Simulation summary

We ran DFT (r2SCAN) on 1:2 ordered perovskite barium magnesium tantalate (at 3 GPa) (remark: doubtful) and found that its hole mass (harmonic mean over directions) is 1.293 m_e.
We ran DFT (LDA) on hexagonal tin carbide (SnC) (No. 186) (+0.8% uniaxial strain along [11-20]) and found that its hole mass (harmonic mean over directions) is 0.241 m_e, its energy relative to the unstrained cell is 0.733 meV/atom and its uniaxial stress, positive in tension is 1.871 GPa.
We ran DFT (r2SCAN) on tetragonal AuAlTe2 (No. 122) and found that its hole mass (harmonic mean over directions) is 0.180 m_e, its shear modulus (Hill average) is 20.82 GPa, its Young's modulus (Hill average) is 55.55 GPa, its elastic constant C11 is 73.91 GPa and its elastic constant C12 is 46.40 GPa.
When rhombohedral C3H12TlN (No. 160) (at 3 GPa) is calculated with PBEsol+D3(BJ)+SOC (remark: doubtful), the hole mass (harmonic mean over directions) is 1.078 m_e.
We ran r²SCAN+rVV10 on monoclinic NiPdSn2S6 (No. 8) (on the lattice of PdPtSn2S6) and found that its hole mass (harmonic mean over directions) is 2.394 m_e.
When trigonal Na2BeGeSb2 (No. 156) is calculated with DFT (r2SCAN), the hole mass (harmonic mean over directions) is 0.517 m_e and the median energy of the optical transitions is 3.188 eV.
When rhombohedral Ge3Bi2Te6 (No. 166) is calculated with rev-vdW-DF2, the hole mass (harmonic mean over directions) is 0.088 m_e.
We ran DFT (LDA) on cinnabar (mercuric sulfide) (at 2 GPa) and found that its hole mass (harmonic mean over directions) is 0.423 m_e.
We ran r²SCAN+D3(BJ) on orthorhombic C4H4I2ZnN2 (No. 74) (at 3 GPa) and found that its hole mass (harmonic mean over directions) is 0.520 m_e.
When WS2 (P-6m2) (at 1.5 GPa) is calculated with rev-vdW-DF2, the hole mass (harmonic mean over directions) is 0.851 m_e. In experiments on WS2 (single-layer 2H, P63/mmc), the hole mass is 0.45 m_e (monolayer, doped, 85 K, ARPES).
When monoclinic gallium(II) bromide (GaBr2) (No. 12) (at 6 GPa) is calculated with r²SCAN+rVV10 (remark: doubtful), the hole mass (harmonic mean over directions) is 0.646 m_e.
When α-calcium fluoride (+0.5% uniaxial strain along [111]) is calculated with WC, the hole mass (harmonic mean over directions) is 1.959 m_e.
We ran TASK on rock-salt strontia (No. 225) (+3% biaxial strain in the (110) plane) and found that its hole mass (harmonic mean over directions) is 1.096 m_e.
We ran LDA (VWN) on trigonal Mg2HgCdTe4 (No. 156) and found that its hole mass (harmonic mean over directions) is 0.149 m_e.
When tetragonal KAu2P (No. 122) (+0.75% biaxial strain in the (001) plane) is calculated with DFT-PBEsol, the hole mass (harmonic mean over directions) is 0.203 m_e, the energy relative to the unstrained cell is 0.234 meV/atom and the mean in-plane stress, positive in tension is 0.187 GPa.
We ran PBEsol+D3 on tetragonal Ag2AlGaS4 (No. 82) and found that its hole mass (harmonic mean over directions) is 0.595 m_e.
We ran SOGGA on monoclinic C5FeO5 (No. 15) (at 4 GPa) (remark: doubtful) and found that its hole mass (harmonic mean over directions) is 4.925 m_e.
When trigonal HfMo2Se8 (No. 164) is calculated with MVS, the hole mass (harmonic mean over directions) is 0.578 m_e.
When tetragonal zinc selenate (ZnSeO4) (No. 88) is calculated with vdW-DF2 (remark: doubtful), the hole mass (harmonic mean over directions) is 6.038 m_e.
When KRb5Ag2Br4 (C2/m) (-2.25% uniaxial strain along [100]) is calculated with DFT (r2SCAN) (remark: doubtful), the hole mass (harmonic mean over directions) is 1.515 m_e.
When rhombohedral B5AlN4P2 (No. 146) (+0.5% biaxial strain in the (0001) plane) is calculated with rSCAN, the hole mass (harmonic mean over directions) is 0.812 m_e, the energy relative to the unstrained cell is 0.867 meV/atom and the mean in-plane stress, positive in tension is 3.330 GPa.
We ran DFT (r2SCAN) on CuAu-ordered copper indium sulfide and found that its hole mass (harmonic mean over directions) is 0.235 m_e and its median energy of the optical transitions is 4.530 eV. Experiment gives CuInS2 (roquesite, I-42d) a hole mass of 1.3 m_e (Hall effect).
When trigonal SrCaO2 (No. 164) is calculated with DFT-PBEsol, the hole mass (harmonic mean over directions) is 0.786 m_e, the shear modulus (Hill average) is 51.98 GPa, the Young's modulus (Hill average) is 132.7 GPa, the elastic constant C11 is 171.8 GPa and the elastic constant C12 is 73.46 GPa.
We ran DFT-PBEsol on trigonal PbZn5Se6 (No. 156) and found that its hole mass (harmonic mean over directions) is 0.408 m_e.
We ran rVV10 on monoclinic C6H8Cl2N2Pd (No. 13) (-1% biaxial strain in the (010) plane) and found that its hole mass (harmonic mean over directions) is 1.091 m_e, its energy relative to the unstrained cell is 0.315 meV/atom and its mean in-plane stress, positive in tension is -0.483 GPa.
We ran DFT-PBEsol on tetragonal Be4ZnSe5 (No. 119) and found that its hole mass (harmonic mean over directions) is 0.379 m_e.
When triclinic C14H12Br4 (No. 2) (at 0.5 GPa) is calculated with r²SCAN+D3(BJ) (remark: doubtful), the hole mass (harmonic mean over directions) is 1.640 m_e.
When trigonal Zr3Sn2S3Se7 (No. 156) is calculated with r²SCAN+rVV10, the hole mass (harmonic mean over directions) is 1.262 m_e.
When LaIn2BiSe4 (P2/m) is calculated with LAK, the hole mass (harmonic mean over directions) is 0.402 m_e and the median energy of the optical transitions is 3.394 eV.
When monoclinic C16H6Cl2N4 (No. 14) (at 4 GPa) is calculated with mBEEF, the hole mass (harmonic mean over directions) is 1.991 m_e.
When SnSi2O6 (C222) (-2.4% biaxial strain in the (001) plane) is calculated with DFT (r2SCAN), the hole mass (harmonic mean over directions) is 1.842 m_e, the energy relative to the unstrained cell is 5.922 meV/atom and the mean in-plane stress, positive in tension is -2.315 GPa.
We ran DFT (r2SCAN) on monoclinic YLuGe2O7 (No. 5) (remark: doubtful) and found that its hole mass (harmonic mean over directions) is 2.265 m_e.